Calculated properties

Task: estimate the DFT-PBEsol result for Ag1 Cu1 S1 Si1 Te3 Zn1 (space group P1, No. 1) (-1.6% biaxial strain in the (001) plane) (remark: without LO-TO splitting).
Answer: highest phonon wavenumber at q = 0 (without LO–TO splitting) 426 cm⁻¹

Q: What does DFT (LDA) give for rock-salt TiC?
A: The N(E) within ~0.4 eV of EF is 0.168 states/eV per atom.

Q: What does vdW-DF-cx give for C2 In1 Nb4 Te1 (space group P-6m2, No. 187)?
A: The N(E) within ~0.2 eV of EF is 0.514 states/eV per atom.

Task: estimate the rev-vdW-DF2 result for Ga1 N2 Sn1 Zr4 (space group P-6m2, No. 187).
Answer: N(E) within ~0.2 eV of EF 0.450 states/eV per atom

Task: estimate the DFT-r2SCAN result for Gd1 Nb1 O4 (space group P2/c, No. 13) (remark: without LO-TO splitting).
Answer: highest phonon wavenumber at q = 0 (without LO–TO splitting) 799 cm⁻¹

Q: What does PET-MAD-S 1.6 (machine-learned potential) give for C5 Hf1 Si2 W2 (space group P3m1, No. 156)?
A: The volume per atom is 12.4 Å³/atom.

Q: What does DFT-HSE06 give for Cu3 In1 (space group I4/mmm, No. 139) (on the lattice of Cu3Al)?
A: The N(E) within ~0.2 eV of EF is 0.215 states/eV per atom and the average vF is 15.11 10⁵ m/s.

Q: What does DFT-r2SCAN give for K1 Na1 S2 Zn1 (space group C2/c, No. 15)?
A: The lowest optical phonon frequency at Γ (imaginary shown as negative) is 50.79 cm⁻¹, the direction-averaged optical dielectric constant is 3.679 and the static refractive index n(0) averaged over directions is 1.918.

Q: What does PET-OMat-S (machine-learned potential) give for Ga1 V5 (space group Cmmm, No. 65)?
A: The formation energy per atom is -0.12 eV/atom.

In experiments on unstrained VPt (P4/mmm), the volume is 14.08 Å³/atom (diffraction).
Q: What does MEAM (force field) give for B19 VPt (-1.6% uniaxial strain along [010])?
A: The volume per atom is 13.9 Å³/atom.

Experimentally, La2 O2 Te1 (I4/mmm) has a volume of 22.26 Å³/atom (diffraction).
Q: What does DFT-PBEsol give for La2 O2 Te1 (space group I4/mmm, No. 139)?
A: The volume per atom is 21.6 Å³/atom.

Q: What does PET-OMAD-S (machine-learned potential) give for Nb1 W1 (space group Cmme, No. 67)?
A: The volume per atom is 16.6 Å³/atom.

Task: estimate the SG4 result for Ni1 Rh1 Si4 (space group P4/mmm, No. 123).
Answer: theoretical bandgap energy 0.00 eV

Q: What does DFT (LDA) give for ordered Sn0.2Si0.8 (space group R-3m, No. 166) (on the lattice of GeSi4)?
A: The theoretical bandgap energy is 0.00 eV.

Task: estimate the DFT-PBEsol result for ordered GaAs0.5Sb0.5 (space group P3m1, No. 156).
Answer: volume per atom 25.6 Å³/atom

Q: What does DFT-PBEsol give for Bi1 Ca1 I6 K1 (space group P312, No. 149)?
A: The CBM effective mass is 0.88 m₀.